Computed values

We ran HSE06 on the monoclinic Ca₅ZnO₆ (010) surface (C2/m, #12) (14.9 Å thick) and found that its ionisation energy is 4.2 eV.

When trigonal MgCrF₆ (P312, #149) is calculated with HSE06, the computed energy of the lowest unoccupied state relative to the highest occupied state is 2.941 eV and the maximum site-projected spin moment is 1.746 Bohr magnetons.

We ran HSE06 on monoclinic In₂GaAlS₆ (C2/c, #15) and found that its computed energy gap is 2.3 eV.

We ran r2SCAN+D3(BJ) on an atomically thin sheet of triclinic ReSeTe (P-1, #2) (2 layers thick) and found that its electron affinity χ is 3.9 eV.

We ran r²SCAN on the tetragonal Ca₂Pd₃ (100) surface (P4/mbm, #127) (10.5 Å thick) and found that its nearest-neighbor distance averaged over all atoms is 2.758 angstrom, its film thickness measured between the outermost atomic centers is 9.278 angstrom and its minimum interatomic distance is 2.636 angstrom.

When the monoclinic HfSnSe₂Te₂ (100) surface (C2/m, #12) (12.4 Å thick) is calculated with GGA-PBEsol, the D(E) averaged from about 0.2 eV below to about 0.2 eV above EF is 0.392 states/eV per atom.

When a (110) film of Ag3Cu (about 8 Å thick ({100} on the underlying cubic axes), with Cd for the outermost Ag) is calculated with HSE06 (remark: doubtful: the k-mesh, or the interpolation on it, may be too coarse), the E_vac − EF is 4.0 eV.

When a (10-10) slab of RuB (roughly 12 Å in thickness, outermost B sites occupied by Ga) is calculated with WC, the computed energy gap is 0.0 eV.

When tetragonal YPd₄Ga₈ (I4/mmm, #139) is calculated with GGA-PBEsol, the bulk modulus B is 122 GPa.

When AgSbS2 (miargyrite, monoclinic, Cc) is measured, the band gap is 1.72 eV (powder, diffuse reflectance spectroscopy). We ran r2SCAN50+SOC on orthorhombic AgSbS₂ (Pnma, #62) and found that its computed largest energy gap near the Fermi level is 4.088 eV and its computed energy of the lowest unoccupied state relative to the highest occupied state is 4.088 eV.

When tetragonal ScNi₂Au (P4/mmm, #123) is calculated with GGA-PBEsol (remark: doubtful), the D(E) averaged from about 0.4 eV below to about 0.4 eV above EF is 0.361 states/eV per atom.

We ran GGA-PBEsol on neutral antisite Fe on the Zn sublattice (FeZn) in triclinic ZnFePO₅ (P-1, #2) (supercell of 32 atoms) and found that its computed energy of the lowest unoccupied state relative to the highest occupied state is 0.000 eV.

When rhombohedral BaPdLiZn (R3m, #160) is calculated with AM05, the cell volume per atom is 24 Å3/atom.

When the tetragonal ScAgTe₂ (001) surface (P-42₁m, #113) (18.2 Å thick) is calculated with HSE06, the electron affinity χ is 4.0 eV.

When the trigonal ScBN₂ (11-20) surface (P3m1, #156) (9.1 Å thick) is calculated with HLE17, the electron affinity χ is 1.8 eV.

We ran MACE-MPA-0 (machine-learned potential) on In4GaAs4Sb (I-4m2) (remark: without LO-TO splitting) and found that its highest phonon wavenumber at q = 0 (without LO–TO splitting) is 219 cm-1.

We ran r²SCAN on orthorhombic Sc₃BiTe₂ (Immm, #71) and found that its unit-cell edge length a is 4.194 angstrom, its cell parameter along the b axis is 5.924 angstrom, its c-axis lattice parameter is 12.58 angstrom, its calculated density is 6.366 g/cm^3, its nearest-neighbor distance averaged over all atoms is 2.962 angstrom and its minimum interatomic distance is 2.962 angstrom.

We ran r²SCAN on tetragonal Zr₈C₄O (P-4m2, #115) and found that its D(E) averaged from about 0.4 eV below to about 0.4 eV above EF is 0.475 states/eV per atom.

When Nb10Mo (C2/m) is calculated with GGA-PBEsol, the cell volume per atom is 17 Å3/atom.

When a Ta atom occupying an Al lattice site (TaAl) (6-fold site) in trigonal Pt₂Al₃ (P-3m1, #164) (1-in-18 replacement) is calculated with r²SCAN, the substitution energy is 2.4 eV.

We ran r²SCAN on trigonal ZrTiSe₃Te (P3m1, #156) (remark: doubtful) and found that its D(E) averaged from about 0.4 eV below to about 0.4 eV above EF is 0.248 states/eV per atom.

We ran HSE03 on a (010) slab of Ta₂NbP (approximately 14 Å thick, indexed in the ordered unit cell, with Zr on the outermost Nb sites) and found that its D(E) averaged from about 0.2 eV below to about 0.2 eV above EF is 0.562 states/eV per atom.

We ran SevenNet-l3i5 (machine-learned potential) on a neutral Ti vacancy (site 2 of 2) in Ti2AlN (R3m) (28-atom cell, from the pure elements) and found that its defect formation enthalpy ΔHf is 2.8 eV.

When a neutral Se-on-S antisite (next to 1 Hf and 2 Pt) in HfPt3S2Se6 (Cm) (24-atom cell, from the pure elements) is calculated with optPBE-vdW (remark: doubtful: it includes the strain energy of another functional's geometry), the defect formation enthalpy ΔHf is 0.4 eV.

When a Hf atom occupying a Ta lattice site (Hf_{Ta}) in triclinic Ta₂V₂C₃ (P-1, #2) (1-in-10 replacement) is calculated with GGA-PBEsol, the substitution energy is -0.4 eV.

We ran PET-MAD-S 1.6 (machine-learned potential) on tetragonal YRuSb₂ (P4/nmm, #129) and found that its ΔHf is -0.7 eV/atom.

When a Cl atom occupying a S lattice site (ClS) (site 3 of 3) in orthorhombic AgHg₂BS₄ (Pmn2₁, #31) (1-in-16 replacement) is calculated with r2SCAN+SOC (remark: doubtful: it includes the strain energy of another functional's geometry), the substitution energy is 0.6 eV.

We ran r²SCAN on the monoclinic InCu₃Au₄Sn₄ (100) surface (C2/m, #12) (19.9 Å thick) and found that its D(E) averaged from about 0.2 eV below to about 0.2 eV above EF is 0.315 states/eV per atom.

We ran r2SCAN+D3(BJ) on a neutral N vacancy defect (VN) (next to 1 In, 4 Sc and 1 Y) in monoclinic YSc₂InN₄ (C2/m, #12) (relative to the pure elements, supercell of 32 atoms) and found that its defect formation enthalpy ΔHf is 3.5 eV.

When the tetragonal La₂ScGe₂ (100) surface (P4/mbm, #127) (7.5 Å thick) is calculated with BEEF-vdW (remark: doubtful: it includes the strain energy of another functional's geometry), the surface energy per unit area is 1.3 J m-2.

When Ga2Al2NP3 (Cm) is calculated with r²SCAN, the computed minimum vertical band gap is 0.868 eV.

When the tetragonal AuCu₂ (001) surface (I4₁/amd, #141) (11.5 Å thick) is calculated with GGA-PBEsol, the D(E) averaged from about 0.2 eV below to about 0.2 eV above EF is 0.266 states/eV per atom.